Simulation summary

Crystal; Symmetry; Case; Theory; Remark; Result; lab value
LiRu2Tl; I4/mmm; -; PBE; -; magnetic moment 0.53 μB/atom; -
cubic double perovskite BYNO; -; -; r2SCAN; -; ΔH_f -3.40 eV per atom; -
Sn2Ge3SiN8; Cm; -; PBEsol; -; CBM effective mass 0.18 mₑ; -
2H-WTe2; P63/mmc; -3% biaxial strain in the (0001) plane; rev-vdW-DF2; -; "E(ε) − E(0) 24.42 meV per atom; average in-plane stress (tensile positive) -5.114 GPa"; -
ZnMnPb₂O₄; P4/mmm; -; PBE; not the ground state; maximum spin magnetic moment on a single atom 3.466 Bohr magnetons; -
GeSiO₄; P321; -; HSE06@PBE; -; calculated lowest direct band-gap energy E_dir 5.915 eV; -
RuCu₂Ti₃; Pmmn; -; MACE-MPA-0 (machine-learned potential); -; volume per atom 14.6 Å³ per atom; -
In4P2AsSb; Pm; -; r2SCAN; -; volume per atom 28.7 Å³ per atom; -
Ru5NiGe3Si3; Imm2; -; SevenNet-l3i5 (machine-learned potential); -; ΔH_f -0.37 eV per atom; -
cubic indium(III) nitride; -; -; HSE06; -; calculated E_gap 0.23 eV; band gap = 0.61 eV (zincblende, direct)
SnCO4; Cc; +2% biaxial strain in the (001) plane; PBEsol; -; "longest C–X distance (X = first-shell neighbor) 1.445 Å; strain perpendicular to the (001) plane -0.891 %"; -
SrBaF₄; Pmn2₁; -; HSE06@PBE; -; calculated lowest direct band-gap energy E_dir 8.965 eV; -
Ruddlesden-Popper Sr2ZrO4; I4/mmm; -4.5% biaxial strain in the (001) plane, other dimensions held; GLLB-SC; doubtful; directional harmonic mean hole mass ⟨1/m_h*⟩⁻¹ 1.663 mₑ; -
WGeSi; Amm2; -; r2SCAN; -; "unit cell dimension a 9.257 Å; b 4.625 Å; cell parameter along the c axis 7.984 Å; theoretical density 11.06 g/cc; average nearest-neighbor distance ⟨d_NN⟩ 2.615 Å; d_min(Ge–first shell) 2.602 Å"; -
Ga₄InP₅; Imm2; +1.5% uniaxial deformation along [100]; PBE; -; volume per atom 22.1 Å³ per atom; -
GeBi₂Sb₂Se₇; P3m1; -; PBE0@PBE; doubtful: the step to a band edge, which was taken from another method's bands, may not hold here; calculated lowest direct band-gap energy E_dir 0.745 eV; -
Al₄AsSb₃; R3m; -; r2SCAN; -; lowest zone-center optical phonon frequency (negative if imaginary) 46.26 cm^-1; -
ScVZn2; P4/mmm; -; PBEsol; -; "theoretical density 5.992 g/cc; average nearest-neighbor distance ⟨d_NN⟩ 2.689 Å; unit cell dimension a 3.225 Å; cell parameter along the c axis 6.039 Å; mean distance d_avg of the 13 nearest atoms from the Zn site 2.882 Å"; -
Sn₂Cu₃Ni₃; R3̄m; -; PBEsol; doubtful: it includes the strain energy of another functional's geometry; ΔH_f -0.08 eV per atom; -
monoclinic tungsten diphosphide; -; +2.4% uniaxial deformation along [001]; r2SCAN; -; "unit cell dimension a 8.475 Å; b 3.172 Å; cell parameter along the c axis 7.654 Å; theoretical density 9.154 g/cc; average nearest-neighbor distance ⟨d_NN⟩ 2.386 Å; d_min(W–first shell) 2.485 Å"; "WP2 (alpha, monoclinic OsGe2-type, C2/m): a = 8.49, b = 3.162, c = 7.456 Å (single crystal, single-crystal X-ray diffraction, on the paper's own axes); unstrained WP2 (α, C2/m): density = 9.3 g/cm³"
GeSiN₂O; P2₁; (001) in-plane biaxial strain of +2.4%; PBEsol; -; calculated lowest direct band-gap energy E_dir 3.443 eV; -
CoCrAs₂; Pmc2₁; -; MACE-MPA-0 (machine-learned potential); -; ΔH_f -0.21 eV per atom; -
Al₂In₄P₅Sb; Cm; -; r2SCAN; -; CBM effective mass 0.12 mₑ; -
GdLi₅O₄; Pmmn; -; PBE+U; -; volume per atom 12.4 Å³ per atom; -